DFT results

YLa₃O₄F₄ [#107] by r2SCAN => volume 15.4 Å³/atom
Y2CoPdC [P4/mmm] by SCAN+rVV10 => density of states within about 0.2 eV of the Fermi level 0.440 states/eV per atom
SrHfF6 [R-3m] by r²SCAN+rVV10 => volume 13.8 Å³/atom; vs measured: SrHfF6 (P21/c): volume 15.94 Å³/atom (293 K, diffraction)
ordered Al₀.₅Ga₀.₅AsO₄ [#119] by PBEsol+D3 => hole mass (harmonic mean over directions) 1.799 m_e, highest zone-centre vibration of the computed cell 876.4 cm⁻¹
Mn2CoZn [P4mm] by r2SCAN => volume 13.5 Å³/atom
ordered WSi₀.₅Ge₀.₅ [#10] by r2SCAN => density of states within about 0.2 eV of the Fermi level 0.602 states/eV per atom, mean Fermi velocity 7.020 10⁵ m/s, Drude plasma energy (mean over directions) 7.982 eV, resistivity times mean free path, ρλ (mean over directions) 6.207 10⁻¹⁶ Ω m²
PdV₈ [#139] by HSE06 => volume 13.2 Å³/atom
TaGe [#141] by PET-MAD-S 1.6 (machine-learned potential) (remark: doubtful: it relaxed to a cell whose proportions differ from the given one's by over 8%) => formation energy -0.04 eV/atom
sinoite (disilicon dinitride oxide), ε_biax = +1.6% in the (100) plane, all other strains zero by DD-r²SCANH => calculated band gap 7.89 eV
InSc₃O [#221] by r2SCAN => density of states within about 0.2 eV of the Fermi level 0.653 states/eV per atom, Drude plasma energy (mean over directions) 3.440 eV, resistivity times mean free path, ρλ (mean over directions) 14.78 10⁻¹⁶ Ω m²
ordered InP₀.₈Sb₀.₂ [#8], under uniaxial strain of +3% in the [100] direction by GFN1-xTB (tight binding) (remark: without LO-TO splitting) => highest zone-center phonon frequency 332 cm-1
manganese aluminum (MnAl) [#123] by BEEF-vdW => volume 12.8 Å³/atom